First-principles data

[r2SCAN] ScBeAlC2 [P2/m], (101) surface: specific surface energy = 1.87 J m⁻²
[r2SCAN] ordered Cs0.2Rb0.8F [I4/m]: average volume per atom = 23.4 Å³/atom
[r2SCAN] α-gadolinium metaborate (remark: the magnetic order is undecided): net magnetization = 0.70 Bohr magnetons per atom
[r2SCAN+rVV10] reidite-type hafnium silicate: formation energy from the elements = -3.45 eV/atom [expt.: HfSiO4 (hafnon (zircon structure), I41/amd): formation enthalpy -2050.6 kJ/mol, or -3.5422 eV/atom (298 K, drop solution calorimetry)]
[HSE06+D3] Tl2Cu2GeS4 [P2/c]: average volume per atom = 20.7 Å³/atom
[r2SCAN] half-Heusler TiRuSb: average volume per atom = 19.2 Å³/atom
[r2SCAN] HfZr2 [P-6m2], (10-12) slab: specific surface energy = 1.97 J m⁻²
[r2SCAN] GaSb containing 10^20.3 Be atoms/cm³, grown at 600 °C and anion richness 0.5 (0 = anion-poor, 1 = anion-rich): common logarithm of the number of holes per cubic centimeter = 20.30, acceptor ionization energy E_A = 0.00997 eV, decimal logarithm of the solubility in atoms per cubic centimetre = 20.30, supersaturation Δμ = 0.000531 eV
[HSE06] LiEr2NS2 [P-3m1] (remark: 4f levels left out): calculated energy gap = 1.75 eV
[r2SCAN+U, with Eu²⁺ and U = 5 eV] EuCd2Sb2 [P-3m1], U: 5, valence: 2: uppermost filled 4f level position calculated with r2SCAN + Hubbard U = -2.0 eV, lowest-lying empty 4f level position calculated with r2SCAN + Hubbard U = 8.4 eV
[r2SCAN] La8Sb7 [Fm-3m], (100) surface: specific surface energy = 0.53 J m⁻²
[r2SCAN+rVV10] tantalum oxytrifluoride [Immm], no spin: formation energy from the elements = -3.34 eV/atom
[PBEsol] HfO2: monoclinic HfO2 with 1 F, 3 O and 1 Si added, and 1 Hf removed, in charge state −1, structure 595554: energy relative to the initial configuration = 1.99 eV
[r2SCAN+rVV10] B2 YRh [Pm-3m], (111) surface: specific surface energy = 1.75 J m⁻²
[r2SCAN] CuBeGaCl6 [Cc]: hole self-trapping energy = 0.46 eV, ε_STH − ε_VBM = 0.95 eV
[PBE] hexagonal PtSn: average volume per atom = 20.9 Å³/atom [expt.: volume 19.81 Å³/atom (diffraction)]